DFT results

compound & space group & system & theory & cell volume per atom [Å3/atom] & measured \\
\hline
Rb2LiIrI6 & P-3m1 & external pressure of 1 GPa & PET-OMAD-S (machine-learned potential) & 34.8 & - \\
cubic lanthanum oxyfluoride & F-43m & - & optB88-vdW & 16.0 & LaOF (R-3m): volume 15.96 Å³/atom (diffraction) \\